Simulation summary

Ga substituting for Ge in Hf₃GeO₈ (I4̄2m) (1 out of 4) was studied in r2SCAN, where its cell parameter a equals 4.995 Å, its lattice constant c equals 10.42 Å, its average distance from the impurity site to the 4 nearest atoms equals 1.855 Å and its relative change in volume per atom equals 0.252 %. FePd2Ni5 (Pbam) was studied in r2SCAN, where its near-Fermi-level density of states (DOS, window half-width ≈ 0.4 eV) equals 0.880 states/eV per atom, its spin polarization around the Fermi energy equals -68.04 % and its largest local spin magnetic moment μ_spin equals 3.228 μB. The (110) surface of HfMoO4 (I41/amd) (7.0 Å film) was studied in PET-OMat-S (machine-learned potential), where its γ_surf equals 1.37 J/m^2. Within r2SCAN, Ge substituting for Sn in Cu2HgSnTe4 (I-42m) (1 in 4) is found to have a cell parameter a of 6.245 Å, a lattice constant c of 12.26 Å, an average distance from the impurity site to the 4 nearest atoms of 2.662 Å and a relative change in volume per atom of -1.310 %. Within PET-OMat-S (machine-learned potential), the (110) surface of NbNi2Al3 (P4/mmm) (8.1 Å film) is found to have a γ_surf of 1.69 J/m^2. Within r²SCAN+SOC, the (101̄0) surface of Zn₆S₅Se (P31m) (thickness t = 5.7 Å) (remark: doubtful: it includes the strain energy of another functional's geometry) is found to have a γ_surf of 0.52 J/m^2. Within r2SCAN, TiVSi4 (C2/m) is found to have a volume of 13.5 Å³ per atom. Within r2SCAN, Y₂Pd₆Si (R3̄m) is found to have an E_f of -0.94 eV per atom. The (101̄0) surface of Hf₂Zr₇ (P6̄2m) (thickness t = 14.9 Å) was studied in PBEsol, where its γ_surf equals 1.83 J/m^2. Within r2SCAN, the (100) surface of Ti₂Co₂Pd (P4/mbm) (thickness t = 13.5 Å) is found to have a mean nearest-neighbour distance of 2.453 Å, a slab thickness d between the centres of the outermost atoms of 12.02 Å and a shortest interatomic distance d_min of 2.322 Å. Within HSE06, Pb4STe3 (C2/m) is found to have a calculated electronic band gap of 1.03 eV. Hf₃TiCr₂Si₄ (Amm2) was studied in HSE06, where its near-Fermi-level density of states (DOS, window half-width ≈ 0.4 eV) equals 0.306 states/eV per atom. Within r2SCAN, the (101̄0) surface of CrRh₂ (P6₃/mmc) (thickness t = 4.6 Å) (remark: doubtful) is found to have a work function Φ of 4.63 eV. The (010) surface of TiNi₅ (Cmmm) (thickness t = 21.1 Å) was studied in MS-PBEl, where its calculated electronic band gap equals 0.00 eV. The (100) surface of NdRh2B2C (I4/mmm) (3.8 Å film) was studied in PBEsol+DMFT, where its largest screened d-shell local moment in the paramagnetic phase equals 0.033 μB, its max. d-shell μ_inst equals 1.192 μB and its quasiparticle mass enhancement equals 1.064. An isolated sheet of CuSO₄ (P2₁/m) (3L) was studied in r²SCAN+D3(BJ) (remark: not the ground state), where its total magnetic moment per atom equals 0.17 μ_B/atom. The (10-11) surface of Ta7Ni6 (R-3m) (4.2 Å film) was studied in MACE-MPA-0 (machine-learned potential), where its γ_surf equals 2.72 J/m^2. The (100) surface of GaAl₄Sb₅ (I4̄m2) (thickness t = 6.5 Å) was studied in HSE06, where its calculated electronic band gap equals 0.58 eV. Measurements on Al0.8Ga0.2Sb (alloy, F-43m) find a band gap of 1.49 eV (300 K, cast ingot, p-type 8.6e17 to 2.8e18 cm-3, optical). Within HSE12s, Ba₃In₂O₆ (I4/mmm) is found to have a calculated largest spacing between adjacent energy levels near the Fermi level of 2.321 eV and a calculated HOMO-LUMO gap of 2.321 eV. In experiments on it, the band gap is 2.8 eV (tetragonal, powder). A neutral vacancy on the Pd sublattice in CoPdSi₄ (R3̄m) (vs. pure elements, 24 atoms/cell) was studied in r2SCAN, where its formation enthalpy equals 2.65 eV. A (100)-oriented film of Ta₄Mo (≈11-Å-thick layer, film plane {210} in the underlying cubic frame, outermost Ta exchanged for Nb) was studied in HISS, where its near-Fermi-level density of states (DOS, window half-width ≈ 0.2 eV) equals 0.767 states/eV per atom. RbNbCl₆ (R3̄) was studied in PBEsol, where its Voigt–Reuss–Hill shear modulus equals 5.95 GPa, its polycrystalline Young's modulus (Hill) equals 15.21 GPa, its C11 equals 17.25 GPa, its C12 equals 7.03 GPa and its C13 equals 7.20 GPa. Within HSE06, Pd substituting for Nb in L10 NbIr (1 out of 16) is found to have a substitution energy of 0.00 eV. The (100) surface of SrScAs (P4/nmm) (thickness t = 6.4 Å) was studied in HSE06, where its ionization potential (IP) equals 3.22 eV.